Computed values

[DFT (r2SCAN)] LiAg3 (space group P6_3/mmc): bulk modulus = 75 GPa
[DFT (r2SCAN)] Ca3LaSi8 (space group P-3m1): E_form = -0.5 eV/atom
[hybrid DFT (HSE06)] SrSb2Te8Se2 (space group C222_1): theoretical energy band gap = 1.0 eV
[DFT-PBEsol] Y2RhAg (space group Fm-3m), (110) surface: surface energy σ = 1.1 J/m2
[DFT (r2SCAN)] Al2PON3 (space group P2_1/m): theoretical Eg (direct) = 3.12 eV
[r²SCANh] HgTiO3 (space group R3c): theoretical energy band gap = 2.6 eV
[DFT (r2SCAN)] Ag2CdSnO4 (space group C2/m): E_form = -1.1 eV/atom
[r²SCAN+rVV10] MgGaAlSiN4 (space group Pc): ρ = 3.98 g/cm3, energy above the convex hull of competing phases = 5 meV/atom, cohesive energy of the solid = 5.38 eV/atom
[DFT (r2SCAN)] Sr2PbTiO6 (space group P2_1/c), (001) surface: surface energy σ = 0.9 J/m2
[DFT (r2SCAN)] InGaAsP (space group I2_12_12_1), (102) surface: ionization potential = 5.3 eV
[DFT (r2SCAN)] Ca6Al4Sb7As (space group Pm): volume = 29 Å3/atom
[r²SCAN+U] LuCu6Ta7O22 (space group C2): bulk modulus = 203 GPa
[DFT (r2SCAN)] Ti3B4C (space group R-3m): ρ(300 K) = 7 μΩ cm
[DFT (r2SCAN)] Sc2InGe2 (space group P4/mbm): ρ = 5.88 g/cm3, energy above the convex hull of competing phases = 70 meV/atom, cohesive energy of the solid = 4.29 eV/atom, N(EF) = 0.53 per eV per atom
[strained cells' levels (r²SCAN, without spin-orbit coupling)] Cu9Sc5Se12 (space group Cm), temperature: 300, bands: hse06, carriers: electrons, doping: 19: electron deformation potential = 0.9 eV
[Boltzmann equation in r²SCAN+rVV10] AgInAl4Te8 (space group C2): relative coherence contribution to the lattice thermal conductivity at 300 K (BTE, r2SCAN) = 2.74 %, lattice thermal conductivity anisotropy ratio κ_max/κ_min at 300 K (BTE, r2SCAN) = 1.05, κ_lat along the lowest-conductivity axis (T = 300 K, BTE, r²SCAN) = 2.30 W m⁻¹ K⁻¹, mean relative phonon linewidth at 300 K (BTE, r2SCAN) = 1.10 %, directionally averaged lattice thermal conductivity κL at 300 K from the r2SCAN phonon BTE = 2.37 W m⁻¹ K⁻¹
[DFT (r2SCAN)] Ca6GeO8 (space group Fm-3m): bulk modulus = 116 GPa
[DFT (r2SCAN)] CsAu4Ga4 (space group I4/m), (110) surface: work function = 2.5 eV
[vdW-DF-cx] 1T-TaSe2: volume = 21 Å3/atom; vs observed: TaSe2 (P63/mmc): volume 21.58 Å³/atom (diffraction)
[hybrid DFT (HSE06)] kyawthuite (BiSbO4) (space group C2/c): theoretical Eg (direct) = 4.41 eV, theoretical SOC-corrected band gap = 4.10 eV
[AMSET (on r²SCAN's bands)] Rb2MgH4 (space group I4/mmm), wavelength: 248, thickness: 2000, diameter: 50, bias: 3, gap: HSE06, bands: semilocal, shift: 0.27 (remark: with an input set by hand): electron mobility (μe) in the PD = 268.4 cm²/Vs, μh (photodiode) = 27.2 cm²/Vs
[DFT (r2SCAN)] scheelite-type RbTcO4 (space group I4_1/a), (101) surface: surface energy σ = 0.2 J/m2
[ensemble Monte Carlo (on r²SCAN's valleys corrected by HSE06, with an input set by hand)] HgAl2S4 (space group I-4), bands: hse06, direction: fastest, kelvin: 300, field: 100, length: 50, screening: 0.0225 (remark: with an input chosen by hand): peak drift velocity vp of electrons = 1.33 10⁷ cm/s, electric field to reach 90% of the maximum electron drift velocity = 29 kV/cm, drop in electron drift velocity from its peak to its value at twice the peak field = 17 %, v_drift (electrons, F = 100 kV/cm) = 1.06 10⁷ cm/s, ensemble-averaged electron energy at a field strength of 100 kV/cm = 0.400 eV, electron v_avg from x = 0 to 50 nm under an applied field of 100 kV/cm = 2.00 10⁷ cm/s
[DFT (r2SCAN)] Tm4As3S3 (space group P4mm), (001) surface, another cut: surface energy σ = 0.8 J/m2